We ran PBE on YScN2 (C2/m) and found that its volume is 13.2 Å³/atom. We ran PBEsol on trigonal Li2O4RhSc (P-3m1) (under 5 GPa pressure) and found that its volume is 11.6 Å³/atom. We ran PET-MAD-S 1.6 (machine-learned potential) on orthorhombic Ag3H4LiPd2 (Amm2) and found that its volume is 11.2 Å³/atom. When Pt5AgCu3Al3 (P2/m) is calculated with MACE-MPA-0 (machine-learned potential), the volume is 14.3 Å³/atom. When orthorhombic CN3Ti8 (C222) (under 12 GPa pressure) is calculated with LDA, the volume is 11.6 Å³/atom. We ran LDA on hexagonal Au2CSV (P-6m2) and found that its volume is 15.9 Å³/atom. We ran PET-MAD-S 1.6 (machine-learned potential) on tetragonal plumbous chloride (PbCl2) (P42/mnm) and found that its volume is 33.7 Å³/atom. In experiments on PbCl2 (Pnma), the volume is 25.91 Å³/atom (diffraction). When monoclinic PdPtSi2 (P21/m) (ε_biax = -2% in the (001) plane) is calculated with MACE-MPA-0 (machine-learned potential), the volume is 14.7 Å³/atom. When trigonal Al2BGaSb4 (P3m1) is calculated with PBE, the volume is 27.2 Å³/atom. We ran PBEsol on trigonal Cu2HfO4Zn (P-3m1) and found that its volume is 12.4 Å³/atom. We ran PBEsol on B20 MnSi (P213) (-0.8% biaxial strain in the (001) plane) and found that its volume is 11.1 Å³/atom. Experiment gives unstrained MnSi (P213) a volume of 11.84 Å³/atom (diffraction). We ran revPBE on tetragonal BiNaY (I4/mmm) (ε_biax = -1.5% in the (001) plane) and found that its volume is 29.8 Å³/atom. When hexagonal NiPtSi (P63/mmc) (under 7.5 GPa pressure) is calculated with PET-OMAD-S (machine-learned potential), the volume is 12.0 Å³/atom. When hexagonal As2FGaHf (P-6m2) is calculated with r2SCAN+rVV10, the volume is 20.2 Å³/atom. When cubic germanium(II) telluride is calculated with PBEsol, the volume is 25.7 Å³/atom. Experiment gives it a volume of 27.16 Å³/atom (diffraction). We ran r2SCAN on orthorhombic AlN3ScY (Imm2) (ε_biax = +3.6% in the (001) plane) and found that its volume is 12.3 Å³/atom. We ran PBEsol on orthorhombic CoFeNi2 (Pmm2) (ε_biax = -2% in the (001) plane) and found that its volume is 10.4 Å³/atom. We ran PBEsol on Ni3Au3Sn2 (P-6m2) and found that its volume is 15.8 Å³/atom. When orthorhombic GeO8SiSn2 (Pmmm) is calculated with MACE-MPA-0 (machine-learned potential), the volume is 10.8 Å³/atom. When rhombohedral Al10CuTa (R-3) is calculated with PET-OMat-S (machine-learned potential), the volume is 16.1 Å³/atom. When fcc elemental ruthenium is calculated with r2SCAN, the volume is 13.6 Å³/atom. In experiments on Ru (P63/mmc), the volume is 13.57 Å³/atom (diffraction). When In2GaAlAs4 (R3m) is calculated with PBEsol, the volume is 25.5 Å³/atom. We ran PBE on trigonal CdMgTe2 (P3m1) and found that its volume is 35.2 Å³/atom. We ran rev-vdW-DF2 on 1T-niobium(IV) selenide and found that its volume is 21.9 Å³/atom. In experiments on NbSe2 (P-6m2), the volume is 21.56 Å³/atom (diffraction).